Simulation summary

DFT (PBE) predicts that PbSi3C4 (space group P3m1) has an E_f of 0.36 eV atom⁻¹.
PET-OMAD-S (machine-learned potential) predicts that Ti5Ge3 (space group P63/mcm, No. 193) (-3% axial strain in the [1-100] direction) has a total energy per atom referenced to zero strain of 8.314 meV per atom and a uniaxial stress (+ tensile, − compressive) of -5.735 GPa.
PET-MAD-S 1.6 (machine-learned potential) predicts that Ta3VO10 (space group Amm2, No. 38) (remark: without LO-TO splitting) has a top zone-centre optical mode of 1021 cm^-1.
r2SCAN+rVV10 predicts that Ca2InTaO6 (space group P4/mmm, No. 123) has a hole effective mass mh* harmonically averaged over directions of 0.629 m_0.
DFT (PBEsol) gives MnP-type PdGe (space group Pnma) a near-Fermi-level density of states (DOS, window half-width ≈ 0.2 eV) of 0.290 states/eV per atom.
rev-vdW-DF2 gives WMo2S6 (space group P3m1, No. 156) an E_f of -1.02 eV atom⁻¹.
PBE+D3(BJ) predicts that Janus PtSSe (biaxial ε∥ = +0.8%, (0001) plane) has a mean atomic volume of 18.4 Å³/atom.
BLYP+D3(BJ) gives β-mercuric sulfide a mean atomic volume of 25.8 Å³/atom. In the lab, it shows a volume of 25.05 Å³/atom (diffraction).
PET-OMAD-S (machine-learned potential) predicts that aluminum antimonide (AlSb) (space group I-4m2, No. 119) (remark: doubtful: the cell is unstable against strain in DFT) has a bulk modulus B of 64 GPa. As measured, AlSb (F-43m) has a bulk modulus of 58.2 GPa.
HSEsol gives Mn2PBr (space group Cm, No. 8) (+1% axial strain in the [100] direction) a max. atomic spin moment ms of 4.171 μB.
DFT-LDA predicts that EuPb3 (space group Pm-3m, No. 221) (remark: not the ground state) has a max. atomic spin moment ms of 6.688 μB.
DFT (PBEsol) gives pyrite palladium diselenide (-0.8% axial strain in the [110] direction) a near-Fermi-level density of states (DOS, window half-width ≈ 0.4 eV) of 0.582 states/eV per atom, a total energy per atom referenced to zero strain of 0.269 meV per atom and a uniaxial stress (+ tensile, − compressive) of -0.550 GPa.
DFT (PBEsol) predicts that double perovskite barium indium tantalate has a calculated VBM–CBM gap of 4.27 eV.
DFT (PBE) gives BaCaAs (space group I4/mmm) a c-axis lattice parameter of 16.93 Å, a mass density of 4.229 g/cc and a mean distance to the closest neighbouring atom of 3.065 Å.
DFT (PBE) predicts that titanium aluminide (TiAl) (space group R-3m, No. 166) has a mean atomic volume of 16.8 Å³/atom.
PET-OMAD-S+D3(BJ) (machine-learned potential) predicts that luzonite-type InGa3As4 (biaxial ε∥ = -2.4%, (001) plane) has a mean atomic volume of 22.8 Å³/atom.
DFT (PBEsol) gives ScMg2Se3F (space group P-6m2) (+3% biaxial strain in the (0001) plane) an ε(0) of 31.4.
DFT (PBEsol) gives Sc3CoBC3 (space group Cm, No. 8) (remark: doubtful: it includes the strain energy of another functional's geometry) an E_f of -0.50 eV atom⁻¹.
DFT (PBE) predicts that Hg2CrO4 (space group I4/mmm, No. 139) has a near-Fermi-level density of states (DOS, window half-width ≈ 0.2 eV) of 0.330 states/eV per atom, a spin polarization around the Fermi energy of 22.17 % and a max. atomic spin moment ms of 1.062 μB.
rev-vdW-DF2 gives GaBNSb (space group R3m, No. 160) a mass density of 6.290 g/cc, a mean distance to the closest neighbouring atom of 2.033 Å, a unit-cell edge length a of 2.814 Å, a c-axis lattice parameter of 24.97 Å and a mean distance d_avg of the 3 nearest atoms from the N site of 1.651 Å.
DFT (PBEsol) predicts that Na2MgSe2 (space group Ibam, No. 72) (+1.2% axial strain in the [001] direction) has a CBM effective mass of 0.21 m_0.
PBE+D3(BJ) gives 2H-tungsten diselenide (space group P63/mmc, No. 194) (biaxial ε∥ = -1.5%, (0001) plane) (remark: without LO-TO splitting) a top zone-centre optical mode of 309 cm^-1. Experimentally, unstrained WSe2 (P63/mmc) has a highest zone-centre phonon of 310 cm⁻¹ (resonant Raman scattering).
DFT (PBEsol) gives Ba2SrTi3O9 (space group P4mm, No. 99) (biaxial ε∥ = +2.4%, (001) plane) a total energy per atom referenced to zero strain of 13.10 meV per atom and a mean in-plane stress (negative in compression) of 7.026 GPa.
DFT (PBE) predicts that BaPbSn2O6 (space group P4/mmm, No. 123) (-3% axial strain in the [110] direction) has a mean transverse strain ε_trans of 0.794 %.